DFT results

B1 tantalum(IV) carbide; DFT-PBEsol; volume 11.0 Å3/atom [measured: volume = 11.04 Å³/atom (diffraction)]
rhombohedral LuYO₃ (R3c); MACE-MPA-0+D3(BJ) (machine-learned potential); transverse sound velocity vt of the polycrystalline aggregate 3.089 km/s; Debye temperature ΘD from the average sound velocity 426.5 K
TiTaCo2Si2 (Pmn21), (100) surface, 7.3 Å film; PET-OMat-S (machine-learned potential); surface energy per unit area 2.68 J/m2
(010)-oriented monoclinic ordered AlP₀.₂₅As₀.₇₅ surface (Cm), thickness t = 9.9 Å; PBE0@PBE; valence band maximum below the vacuum level 6.29 eV
monoclinic Sn₂GeW₃O₁₅ (Cm); DFT-r2SCAN (remark: doubtful); harmonic mean of the directional hole effective masses 3.817 m₀
PdPtGeSi (Pmn21); DFT-PBE (remark: doubtful: it includes the strain energy of another functional's geometry); formation energy from the elements -0.52 eV atom⁻¹
rhombohedral TaTiC₂ (R-3m), point defect V_C⁰ (next to 6 Ta), 32 atoms per supercell, pure elements as reference; PET-OMat-S (machine-learned potential); ΔEf 0.49 eV
(001)-oriented rock-salt zinc monoxide surface (Fm-3m), thickness t = 10.7 Å; HSE06@PBE; calculated min. direct gap 3.771 eV [measured: bulk ZnO (adamantine, P63mc): band gap = 3.3 eV (300 K)]